| formula | space group | case | measured | theory | remark | result |
|---|---|---|---|---|---|---|
| CrCo₃ | P6̄m2 | (101̄2) face | - | DFT-r2SCAN | - | E_surf 2.3 J m-2 |
| Sc3VO | P4/mmm | - | - | DFT-r2SCAN | - | formation energy per atom -1.2 eV per atom |
| CsPrCdTe₃ | Cmcm | - | - | DFT-HSE06 | 4f levels left out | computed band gap 2.1 eV |
| Sc₄SnS₂ | Cmcm | - | - | DFT-r2SCAN | - | modulus of rigidity (G) 45 GPa; elastic modulus 116 GPa |
| strontium-intercalated graphite (SrC₆) | - | - | - | DFT-r2SCAN | - | incompressibility 146 GPa |
| Mo₅B₃ | I4/mcm | - | - | DFT-r2SCAN | - | atomic volume 12 Å^3/atom |
| molybdenum(IV) selenide | R3m | - | - | AMSET without the carriers' screening of phonons (r2SCAN's bands fitted to HSE06's, with spin-orbit coupling) | - | Seebeck coefficient calculated with AMSET at 900 K and a hole concentration of 10¹⁹ cm⁻³ 425 μV K⁻¹; hole POP scattering rate at 900 K (undoped crystal) 8.0 per ps; POP share of the total hole scattering rate at 900 K (pure crystal) 26 %; hole conductivity σp from AMSET (10¹⁹ holes/cm³, 900 K) 85 S/cm |
| Ti₅TaC₆ | C2/m | - | - | DFT-r2SCAN | - | ρ(300 K) 13 micro-ohm cm |
| PrNdSb | I4/mmm | - | - | DFT-r2SCAN | 4f moments left out | maximum magnetic moment on an individual atom 0.25 μB; magnetisation μ0M 0.10 T; absolute DOS spin polarization at EF 33 %; FM stabilisation energy against the most favourable competing order 7 meV per magnetic atom |
| ZrCoBi | F4̄3m | - | thermal conductivity = 8.9 W/(m K) (polycrystal, 295 K, less the electrons' part, laser flash), thermal conductivity = 16.2 W/(m K) (polycrystal, 98.1% dense, 295 K, less the electrons' part, laser flash) | DFT-r2SCAN | - | κL along a at room temperature (BTE, r2SCAN) 17.20 W m⁻¹ K⁻¹; κL along b at room temperature (r2SCAN, phonon BTE) 17.20 W m⁻¹ K⁻¹; κL along c at room temperature (r2SCAN-BTE) 17.20 W m⁻¹ K⁻¹; phonon mean-free-path at a normalised accumulated thermal conductivity of 0.5 at room temperature (Peierls–Boltzmann equation, r²SCAN) 59.9 nm; lattice contribution to the thermal conductivity at room temperature (directional average, single isotope per element, r2SCAN + BTE) 17.51 W m⁻¹ K⁻¹; τ_4ph⁻¹/τ_tot⁻¹ for heat-carrying modes (r2SCAN-BTE, T = 300 K) 3.8 % |
| Sc6CP2 | P21/c | (011) surface | - | DFT-PBEsol | - | workfunction 3.6 eV |
| Ag₅Si₂ | Cmcm | - | - | r2SCAN, for the best-conducting or the mean polarisation | above a zero of ε1 at 8.21 eV that is too damped to count | energy ħω_pl of the lowest plasma resonance (highest-conductivity or mean polarisation) 11.94 eV |
| Sr₄PdO₆ | R3̄c | - | - | perturbation theory (r2SCAN) | - | electronic dielectric constant supplied to AMSET 4.6 |
| Ti5NbC3 | C2/m | (010) surface | - | r2SCAN+rVV10 | - | E_surf 2.8 J m-2 |
| Y₄C₂Cl₅ | Immm | - | - | DFT-r2SCAN | - | theoretical density 3.92 g/cm^3; energy relative to competing phases 77 meV per atom; energy of cohesion 5.33 eV per atom; DOS at the Fermi level 0.16 per eV per atom |
| LaIn5 | Immm | - | - | DFT-r2SCAN | - | modulus of rigidity (G) 23 GPa; elastic modulus 59 GPa |
| Sr₃Nb₅O₁₅ | P4/mbm | - | - | G0W0 from r2SCAN | - | band narrowing at EF from r2SCAN to G0W0 -1 %; occupied quasiparticle bandwidth from one-shot GW on r2SCAN 0.44 eV; G0W0 quasiparticle weight at the Fermi level (r2SCAN starting point) 0.61 |
| In₃AlP₄ | I4̄2m | - | - | r2SCAN with spin-orbit coupling | - | CBM k-linear spin-splitting strength (r2SCAN+SOC) 0.00 eV Å; proportion of Rashba-type spin texture at the CB edge calculated with r²SCAN 0.00 %; ΔE_valley (VBM, r2SCAN) 0.000 meV |
| Sn3WO6 | P63 | - | - | r2SCAN+rVV10 | - | magnetic moment 0.0 μ_B/atom |
| Ni₄InSb | Cmcm | - | - | r2SCAN+rVV10 | - | width of the hyperbolic energy window 0.00 eV; metric chroma (C*) 9; L* 80.2; a* 1; CIE 1976 colour parameter b* 9; minimum plasma frequency over polarization directions 2.68 eV |
| SmThN2 | R-3m | - | - | r2SCAN+rVV10 | 4f moments left out | magnetic moment 0.0 μ_B/atom |
| CaMg₄Zn | Pmma | - | - | DFT-PBEsol | - | magnetic moment 0.0 μ_B/atom |
| MgBeTe₂ | I4̄2d | - | - | r2SCANh | without LO-TO splitting | highest optical phonon frequency at Γ 453 1/cm |
| AgCuAl₂S₄ | I4̄2m | - | - | Boltzmann equation in r2SCAN+rVV10 | - | off-diagonal fraction κOD/κL at room temperature (BTE, r2SCAN) 4.54 %; lattice thermal conductivity anisotropy κ_max/κ_min at room temperature (dispersion-corrected r2SCAN) 2.3; κ_lat along the lowest-conductivity axis (T = 300 K, r2SCAN+rVV10) 1.83 W m⁻¹ K⁻¹; mean fractional phonon linewidth ⟨Γ/ω⟩ at room temperature from vdW-corrected r²SCAN 3.1 %; κl,avg (300 K, phonon BTE, r2SCAN) 3.41 W m⁻¹ K⁻¹ |
| PbSnSe₂ | R3̄m | - | - | DFT-r2SCAN | - | incompressibility 52 GPa |
| Cu₂CdSiTe₂Se₂ | C2 | temperature: 600, bands: hse06, carriers: electrons, doping: 19 | - | r2SCAN's bands fitted to HSE06's (with spin-orbit coupling) | - | SOC-included HSE06 gap of the input bands 1.23 eV |
| Sn₃Se₄ | R3̄m | - | - | HSE06+D3 | - | formation energy per atom -0.4 eV per atom |
| Mn6RuRh | P4/mmm | (111) surface | - | DFT-r2SCAN | - | E_surf 2.1 J m-2 |
| CaTm₂Te₄ | P2/m | - | - | DFT-r2SCAN | - | incompressibility 36 GPa |
| CaMnSi2O6 | C2/c | - | - | r2SCAN+U | - | magnetic moment 0.0 μ_B/atom |
| Ba₉Nb₂O(CN₂)N₈ | P1̄ | - | volume = 20.44 Å³/atom (diffraction) | DFT-r2SCAN | - | atomic volume 21 Å^3/atom |
| warwickite-type MgGaO(BO₃) | - | - | - | r2SCAN+rVV10 | - | atomic volume 9 Å^3/atom |